Computed values

Task: estimate the MACE-MPA-0 (machine-learned potential) result for AgCu$_4$NiSn$_2$ [Pmm2, No. 25].
Answer: E$_f$ 0.0 eV per atom

Task: estimate the DD-r2SCANH result for F$_6$GaLiRb$_2$ [Fm$\bar{3}$m, No. 225] (constrained to the K$_2$LiGaF$_6$ lattice).
Answer: computed band-gap energy 12.6 eV

Q: What does PET-OMat-S (machine-learned potential) give for disodium acetylide [Immm, No. 71]?
A: The E$_f$ is 0.2 eV per atom.
When NaC (I41/acd) is measured, the formation enthalpy is 8.59 kJ/mol (at 298 K, from a table of selected values).

Task: estimate the r²SCAN result for CHf$_4$N [I$\bar{4}$m2, No. 119].
Answer: volumetric mass density 12.86 g/cc, mean nearest-neighbor separation 2.235 Å, cell parameter a 4.490 Å, unit-cell edge length c 9.480 Å and mean distance d$_{avg}$ of the 3 nearest atoms from the Hf site 2.244 Å

Task: estimate the HSE result for Co$_2$Fe$_5$Pd [R3m, No. 160].
Answer: density of states within about 0.2 eV of the Fermi energy 0.313 states/eV per atom, spin polarisation near the Fermi level -24.46 % and highest spin moment of any atom 3.366 Bohr magnetons

Q: What does r²SCAN give for CoCr$_6$Ni [P$\bar{6}$m2, No. 187]?
A: The density of states within about 0.2 eV of the Fermi energy is 1.163 states/eV per atom.

Task: estimate the rev-vdW-DF2 result for Se$_8$Sn$_3$Zr [P$\bar{3}$m1, No. 164] (+1.12% [11$\bar{2}$0]/[0001] shear strain).
Answer: energy relative to the unstrained structure 0.082 meV per atom and stress in shear 0.100 GPa

Q: What does GGA-PBEsol give for HfN$_7$Nb$_5$W [I4mm, No. 107]?
A: The mean atomic volume is 11 Å3/atom.

Q: What does rev-vdW-DF2 give for ordered TiPtSe$_{2.5}$Te$_{1.5}$ [P3m1, No. 156]?
A: The mean atomic volume is 23 Å3/atom.

Task: estimate the GGA-PBEsol result for CdCl$_6$Si [R$\bar{3}$, No. 148].
Answer: bulk elastic modulus 33 GPa

Q: What does OFR2 give for IrNi7 [Fm-3m]?
A: The magnetic moment per atom is 0.6 μB/atom.

Task: estimate the DD-r2SCANH result for AuClS$_2$ [C222$_1$, No. 20] (-1% uniaxial deformation along [100]) (remark: doubtful: the k-points may have missed a band edge, or a crossing of bands).
Answer: computed band-gap energy 1.9 eV

Task: estimate the r2SCAN+D3(BJ) result for C$_5$H$_3$BrN$_2$O$_2$ [P1, No. 1] (under 4 GPa pressure).
Answer: effective mass of electrons 1.71 mₑ

Task: estimate the GGA-PBEsol result for Mg$_3$N$_4$PbSr [Cm, No. 8] (remark: doubtful).
Answer: hole conductivity effective mass (directional harmonic mean) 1.091 mₑ

Task: estimate the r²SCAN result for La4CoPdSn8 [Cm].
Answer: volumetric mass density 7.383 g/cc, mean nearest-neighbor separation 2.828 Å, cell parameter a 9.173 Å, cell length b 9.111 Å, unit-cell edge length c 9.278 Å and conventional-cell β 104.3 degrees

Task: estimate the LDA+U result for GaMg$_2$O$_6$V [R3, No. 146].
Answer: hole conductivity effective mass (directional harmonic mean) 1.262 mₑ

Task: estimate the HLE17 result for Ba2PrRuO6 [P4/mmm, no. 123] (+1.5% uniaxial strain along [100]) (remark: doubtful).
Answer: density of states within about 0.2 eV of the Fermi energy 0.378 states/eV per atom and spin polarisation near the Fermi level 24.02 %

Q: What does r2SCAN+rVV10 give for MgSn2I6 [C2/m]?
A: The hole conductivity effective mass (directional harmonic mean) is 1.033 mₑ, the isotropic shear modulus μ (Hill approximation) is 6.68 GPa, the Young's modulus E in the Hill approximation is 17.42 GPa and the Poisson's ratio (Hill) is 0.304.

Task: estimate the DFT-LDA result for Cd$_2$PtSSe$_2$ [P$\bar{3}$m1, No. 164].
Answer: density of states within about 0.2 eV of the Fermi energy 0.299 states/eV per atom

Task: estimate the r2SCAN+rVV10 result for stannite-type CuInMn$_2$Se$_4$ (+0.5% uniaxial deformation along [110]).
Answer: effective mass of electrons 0.23 mₑ

Q: What does RS-DDH give for BrCsI$_6$ [C2/m, No. 12]?
A: The computed band-gap energy is 1.9 eV.

Q: What does WC give for BaMoSe$_3$ [Pm$\bar{3}$m, No. 221]?
A: The E$_f$ is -0.9 eV per atom.

Task: estimate the GGA-PBEsol result for Co$_2$Sc$_4$Sn$_5$ [C2/m, No. 12].
Answer: mean atomic volume 20 Å3/atom

Q: What does PBEsol+SOC give for CrMgO$_{10}$Si$_4$ [P4/ncc, No. 130]?
A: The highest spin moment of any atom is 3.550 Bohr magnetons and the largest single-atom μ$_{orb}$ (magnitude) is 0.040 Bohr magnetons.